ordered BeTe0.75Se0.25 in No. 38, (010) plane strained biaxially by +3% by HISS → calculated band gap 2.6 eV
ordered AlAs0.5Sb0.5 in No. 156, (0001) plane strained biaxially by +0.5% by PBEsol → calculated band gap 0.3 eV
NbOIBr in No. 1 by PBEsol → calculated band gap 0.8 eV
cadmium sulfide (CdS) in No. 160 by DD-RSH-CAM → calculated band gap 2.7 eV; vs experiment: CdS (hexagonal (greenockite)): band gap 2.42 eV (direct)
AuCuS in No. 63, using the AgCuS cell parameters by HSE06 → calculated band gap 0.7 eV
SrIrGe2 in No. 166 by PBEsol+SOC → calculated band gap 0.0 eV
Cd5PbSSe5 in No. 146, using the Cd5HgSSe5 cell parameters by r²SCAN+SOC (remark: doubtful: a control may not isolate what it is meant to, or may not be quite as described) → calculated band gap 0.7 eV
SrPdP in No. 109, uniaxially strained by -1.5% along [100], zero transverse strain by PBEsol+DMFT → calculated band gap 0.0 eV
AlBAs2 in No. 160, under 20 GPa by PBE0 → calculated band gap 1.2 eV
KBrF2 in No. 12 by AK13 → calculated band gap 4.1 eV
Sr2SnPbSi in No. 6 by WC → calculated band gap 0.0 eV
MgIn2GeO6 in No. 146 by B3PW91 → calculated band gap 4.0 eV
CaF2-type nickel disilicide, uniaxial [110] strain of +3% by vdW-DF2 → calculated band gap 0.0 eV
15R-SiC in R3m by HSE06 → calculated band gap 2.9 eV; vs experiment: band gap 3.02 eV (15R, 0 K, indirect)
SrMg2Bi2 in No. 139, (001) plane strained biaxially by +1% by GW (G₀W₀@r²SCAN) → calculated band gap 0.5 eV
YLuO3 in No. 62, +4.5% biaxial (001) strain at constant perpendicular cell length by r²SCAN+D3(BJ)-ATM → calculated band gap 4.5 eV
Pb3MgSe2Te2 in No. 160, using the Pb3CdSe2Te2 cell parameters by HSE06 → calculated band gap 1.0 eV
Na3Sc2AlSb3H3 in No. 146 by HISS+SOC → calculated band gap 1.3 eV
AuF3 in P6322 by HSE06 → calculated band gap 0.0 eV
BaS2 in Immm, +2.4% biaxial strain in the (010) plane by WC → calculated band gap 0.6 eV; vs experiment: BaS2 (C2/c): band gap 2.7 eV (film, 295 K, optical transmission)
B5P2As2Sb in Imm2 by r²SCAN0+SOC → calculated band gap 1.9 eV
B1 strontium oxide by PBEsol → calculated band gap 3.2 eV; vs experiment: band gap 6.0 eV (NaCl type, approximate)
CaAg2GaGe in I4mm, on the lattice of SrAg2GaGe by HSE06 → calculated band gap 0.0 eV
MgHfPtZn in No. 216, +1.5% biaxial (001) strain at constant perpendicular cell length by PBEsol → calculated band gap 0.0 eV
bismuth indate (BiInO3) in No. 33, (001) plane strained biaxially by +2.4% by LDA → calculated band gap 2.6 eV
KB2NbO6 in No. 148 by GW (G₀W₀@HSE06) → calculated band gap 5.3 eV
Cs3Ag2Cl2Br3 in No. 139, uniaxial [110] strain of +1% by DD-r²SCANH+SOC → calculated band gap 5.4 eV
La3CuN3 in No. 123 by HSEsol → calculated band gap 0.0 eV
Pb7S2Se2Te3 in No. 166 by HSE06 → calculated band gap 0.9 eV
CsKSb2SSe3 in No. 1 by LDA → calculated band gap 1.5 eV
W2CSe2 in No. 166 by HSE06+D3(BJ) → calculated band gap 0.0 eV
BaNi2Al2 in No. 12, using the BaNi2Ga2 cell parameters by r2SCAN → calculated band gap 0.0 eV